Computed values

a (110)-oriented cadmium oxide surface [F-43m] (5.4 Å thick) was studied in PET-OMAD-S (machine-learned potential), where its γ_surf equals 0.86 J m-2. Experimentally, CdO (Fm-3m) has a mean surface energy of 0.5 J/m² (rough surface enthalpy from heat of dissolution of powder, heat of solution calorimetry).

Within hybrid DFT (HSE06), a (0001) thin film of tellurium (approx. thickness 8 Å, S instead of the outermost Te) (remark: doubtful: this k-mesh is coarse for a metal) is found to have a work function φ of 5.03 eV.

Ta3Ge2Si4 [C222] was studied in DFT (PBEsol), where its lattice constant a equals 4.813 Å, its unit-cell edge length b equals 8.364 Å, its unit-cell edge length c equals 6.609 Å, its density ρ equals 9.992 g/cm^3, its mean NN distance equals 2.567 Å and its minimum nearest-neighbour distance equals 2.519 Å.

a (11-20)-oriented CdCaF4 surface [R-3m] (7.6 Å thick) was studied in DFT (PBEsol), where its mean NN distance equals 2.260 Å, its separation of the film's two opposite outermost atomic planes equals 5.804 Å and its minimum nearest-neighbour distance equals 2.220 Å.

A neutral Ru vacancy in RuCuAl4 [R-3m] (24-atom cell) was studied in DFT (PBEsol), where its DOS within ~0.4 eV of EF equals 0.392 states/eV per atom.

A neutral Fe vacancy (V_Fe) in murashkoite (iron monophosphide) (cell size N_atoms = 32) was studied in DFT (PBEsol), where its avg. 1NN radial relaxation around the defect (+ outward, − inward) equals -0.029 Å and its largest atomic shift in the host crystal equals 0.088 Å.

Within DFT (PBE), a (100)-oriented FeMnLaGe2 surface [I-4m2] (8.2 Å thick) is found to have a γ_surf of 1.38 J m-2.

A neutral Pb-on-Sn antisite in SnPb3Te4 [Pm-3m] (32-atom cell, from the pure elements) was studied in DFT (PBE) (remark: doubtful: it includes the strain energy of another functional's geometry), where its formation enthalpy equals -0.20 eV.

Within DFT (PBEsol), Cd-site In (In_Cd) (site 2 of 3) in Cd3Mg3SeTe5 [P3m1] (x_In = 11.1%) is found to have a calculated widest band gap in the vicinity of the Fermi level of 0.738 eV and a calculated energy gap between occupied and unoccupied states of 0.000 eV.

AgCuF4 [P21/c] was studied in PET-MAD-S 1.6+D3(BJ) (machine-learned potential), where its formation energy from the elements equals -1.52 eV per atom.

The (11-20) surface of CaAl2Si2 [P-3m1] (4.1 Å film) was studied in DFT (PBEsol), where its EA equals 3.72 eV.

Within DFT (PBE), a (100)-oriented NbHf5N6 surface [C2/m] (9.5 Å thick) (remark: doubtful: it includes the strain energy of another functional's geometry) is found to have a γ_surf of 2.74 J m-2.

A neutral C vacancy (site 3 of 5) in HfTa3WC5 [Cm] (30-atom cell) was studied in DFT (PBE), where its avg. 1NN radial relaxation around the defect (+ outward, − inward) equals 0.095 Å and its largest atomic shift in the host crystal equals 0.110 Å.

Within DFT (r2SCAN), a neutral Ti-on-Nb antisite in Ti5Nb [P6/mmm] (36-atom cell, Ti-rich) is found to have a formation enthalpy of -0.02 eV.

SnGe3TeSe3 [Pm] was studied in HSE03, where its calculated band gap equals 0.92 eV.

Within DFT (PBE), a (001)-oriented rutile titanium dioxide surface (5.8 Å thick) is found to have a valence band maximum below the vacuum level of 6.71 eV. In experiments on it, the ionisation energy is 7.36 eV (single crystal, (001) face, photoelectron spectroscopy).